Computed values

In the lab, WB2 (P6/mmm) shows a volume of 8.03 Å³/atom (diffraction). optB86b-vdW predicts that hP6-WB₂ has an atomic volume of 10 A^3/atom.
r²SCAN+rVV10 gives monoclinic K₃TaO₄ in P2/c an atomic volume of 16 A^3/atom.
r2SCAN gives cubic SrB₃C₃ in Pm-3n a r2SCAN electron-phonon resistivity at 300 K in the lowest-resistivity direction of 49.24 μΩ cm, a ρ_max/ρ_min over crystal directions in r2SCAN of 1.00, a phonon-limited electrical resistivity at 77 K from the Ziman formula of 3.49 μΩ cm, a phonon-limited temperature coefficient of resistivity α (r2SCAN, 300 K) of 0.477 % per K, a Drude relaxation time at 300 K (r2SCAN) of 3.8 fs and an unscreened plasma frequency ωp from the r²SCAN functional of 5.13 eV.
HSE06 predicts that cubic MgBe₃Se₄ in P-43m has a calculated energy band gap of 3.6 eV.
r²SCAN+U+rVV10 gives the trigonal MnV₃Cl₈ (0001) surface in P-3m1 a surface energy of 0.1 J/m².
r2SCAN predicts that the monoclinic Cs₃Na₂TlV₂O₈ (010) surface in Pm has a surface energy of 0.4 J/m².
HSE06 gives tetragonal LiTiNbO₅ in I4/m a calculated Eg^dir of 3.50 eV.
AMSET without the carriers' screening of phonons (r²SCAN's bands fitted to HSE06's, with spin-orbit coupling) predicts that orthorhombic GeO in P2₁2₁2₁ has a μe (AMSET, 900 K) of 13 cm² V⁻¹ s⁻¹, an n-type PF_max at 900 K calculated with AMSET of 5.3 μW/(cm K²), a S (AMSET, ne = 10¹⁹ cm⁻³, T = 900 K) of -354 μV K⁻¹, a maximum figure of merit zT under electron doping at 900 K using an assumed lattice thermal conductivity of 0.36, an electron drift mobility along the second-best axis at T = 900 K from AMSET of 9 cm² V⁻¹ s⁻¹ and a 1/τ_POP (electrons, pure crystal, 900 K) of 246.5 per ps.
r2SCAN gives monoclinic Pr₂MgNiO₆ in P2₁/m (remark: 4f moments left out) a magnetic moment per atom of 0.0 Bohr magnetons per atom.
r2SCAN gives tetragonal TbPd₂PtB in P4mm an atomic volume of 16 A^3/atom.
r2SCAN gives tetragonal Pd₅TlGe in P4/mmm a shear modulus μ of 49 GPa and a Young's modulus E of 132 GPa.
r2SCAN gives rhombohedral Fe₇Si₆ in R-3 a heat of formation of -0.3 eV atom⁻¹.